Calculated properties

| Crystal | Space group | Case | Theory | Remark | Result | experimental value |
|---|---|---|---|---|---|---|
| bcc Fe | - | - | MEAM (force field) | - | VRH shear modulus G 86.20 GPa; Young's modulus (Voigt–Reuss–Hill average) 221.9 GPa; single-crystal elastic constant C11 242.3 GPa; single-crystal elastic constant C12 139.0 GPa; single-crystal elastic constant C44 121.5 GPa; polycrystalline Poisson's ratio ν (Hill average) 0.287 | shear modulus = 81.4 GPa (α), Young's modulus = 210 GPa (welded), C11 = 241 GPa (α, 298 K), C12 = 146.5 GPa (α, single crystal, 293 K, ultrasonic), C44 = 116 GPa (bcc, 250 K), Poisson's ratio = 0.28 (α, 293 K) |
| (110) chalcopyrite CuInSe2 surface | - | 8.2 Å film | hybrid DFT (HSE06) | - | ionization potential 5.67 eV | CuInSe2 (I-42d): ionisation energy = 5.65 eV (single crystal, (011) face, photoelectron spectroscopy) |
| AuCu intermetallic | P-6m2, hexagonal | (11-20) facet, 4.3 Å film | PBEsol+D3(BJ) | doubtful | near-Fermi-level density of states (DOS, window half-width ≈ 0.2 eV) 0.203 states/eV per atom | - |
| GaAl3N3P | P3m1, trigonal | - | PET-OMAD-S (machine-learned potential) | - | bulk modulus 147 GPa | - |
| (11-20) GaAl2As2P surface | P3m1, trigonal | 7.9 Å film | DFT-PBEsol | - | specific surface energy 0.80 J m-2 | - |
| W2Mo2SeTe7 | P3m1 | neutral W vacancy (next to 3 Se and 3 Te), 36-atom cell | vdW-DF-C09 | doubtful: the moment doesn't fit the electron count, so bands are partly filled on this k-mesh | total spin magnetic moment of the cell 0.866 μB; highest spin moment of any atom 0.178 μB | - |
| AlB2As2P | P3m1, trigonal | neutral Al vacancy (site 2 of 2), 48-atom cell | DFT-PBEsol | - | near-Fermi-level density of states (DOS, window half-width ≈ 0.4 eV) 0.101 states/eV per atom | - |
| (11-20) ordered Ge0.75Si0.25 surface | P3m1, trigonal | 6.0 Å film, hydrogen-capped | optB88-vdW | - | CBM depth below vacuum 3.31 eV | - |
| ordered Ga0.5Al0.5P | P-4m2, tetragonal | neutral P on the Al site, 32-atom cell | DFT-PBE | - | mean radial displacement of the defect's first coordination shell (positive outward) 0.052 Å; maximum atomic displacement in the host lattice 0.052 Å | - |
| Al3PAs2 | P3m1 | neutral P vacancy, 24-atom cell | DFT (r2SCAN) | doubtful: the moment doesn't fit the electron count, so bands are partly filled on this k-mesh | computed largest gap near EF 0.264 eV; computed occupied-unoccupied gap 0.000 eV | - |
| 2H-MoTe2 | P63/mmc | - | r2SCAN+rVV10 | - | enthalpy of formation -0.30 eV per atom | MoTe2 (P21/m): formation enthalpy = -84 kJ/mol, or -0.2902 eV/atom (powder, 298.15 K, quoted from O'Hare and Hope) |
| GeSb2Te4 | R3m, rhombohedral | - | HSE03 | - | computed electronic band gap 0.31 eV | - |
| ordered SnSe0.25S1.75 | P3m1, trigonal | - | PET-OMAD-S+D3(BJ) (machine-learned potential) | - | VRH shear modulus G 25.52 GPa; Young's modulus (Voigt–Reuss–Hill average) 64.18 GPa; highest Γ-point phonon frequency of the simulation cell 327.3 cm^-1; mixing energy relative to SnS2 and SnSe2 in the P-3m1 structure 3.893 meV per atom; polycrystalline Poisson's ratio ν (Hill average) 0.257 | - |
| ScInN2 | R-3m | neutral Sc-on-In antisite, 28-atom cell | B3LYP | - | computed largest gap near EF 3.328 eV; computed occupied-unoccupied gap 3.328 eV | - |
| PbSnI6 | R3 | - | r2SCAN+rVV10 | doubtful: it includes the strain energy of another functional's geometry | enthalpy of formation -0.79 eV per atom | - |
| CsCl-type CoGa | - | - | DFT-PBEsol | doubtful: it includes the strain energy of another functional's geometry | enthalpy of formation -0.32 eV per atom | formation enthalpy = -71 kJ/mol (B2) |